C4H5N3O5 (P-1): calculated and measured properties

### Volume
| source | value | notes |
|---|---|---|
| SevenNet-0+D3(BJ) (machine-learned potential) | 10.09 Å³/atom | calculated |
| HSE06+D3 | 9.644 Å³/atom | calculated |
| PET-OMat-S+D3(BJ) (machine-learned potential) | 9.554 Å³/atom | calculated |
| r2SCAN+rVV10 | 9.16 Å³/atom | calculated |
| rVV10 | 9.48 Å³/atom | calculated |
| r2SCAN+D3(BJ) | 9.356 Å³/atom | calculated |
| PET-OMAD-S+D3(BJ) (machine-learned potential) | 9.253 Å³/atom | calculated |
| HSE06+D3(BJ) | 9.909 Å³/atom | calculated |
| r2SCAN+D4 | 9.389 Å³/atom | calculated |
| measured | 9.84 Å³/atom | 170 K, diffraction |